gamma-TiCu [P4/nmm], -0.75% biaxial strain in the (110) plane
functional: PBEsol
lattice constant a: 3.074 Å
lattice constant c: 5.799 Å
density: 6.754 g/cm³
mean distance to the nearest neighbour: 2.547 Å
shortest distance from Ti to its first shell of neighbours: 2.585 Å
longest distance from Ti to its first shell of neighbours: 3.102 Å
experimental value: unstrained TiCu (amorphous): density = 6.25 g/cm³; unstrained TiCu (P4/nmm): a = 3.108, c = 5.887 Å (diffraction)

InGa3N4 [P3m1], -1% uniaxial strain along [0001]
functional: PBEsol
lattice constant a: 3.271 Å
lattice constant c: 10.60 Å
density: 6.427 g/cm³
mean distance to the nearest neighbour: 1.956 Å
shortest distance from In to its first shell of neighbours: 2.071 Å
longest distance from In to its first shell of neighbours: 2.155 Å